| Formula | Symmetry | System | Method | Volume [Å^3/atom] | measured |
|---|---|---|---|---|---|
| RbScO2 | P63/mmc | at 1.5 GPa | hybrid DFT (HSE06) | 14 | RbScO2 (P63/mmc) at ambient pressure: volume 14.63 Å³/atom (diffraction) |
| WV2SiC4 | No. 156 | - | PET-OMAD-S (machine-learned potential) | 11 | - |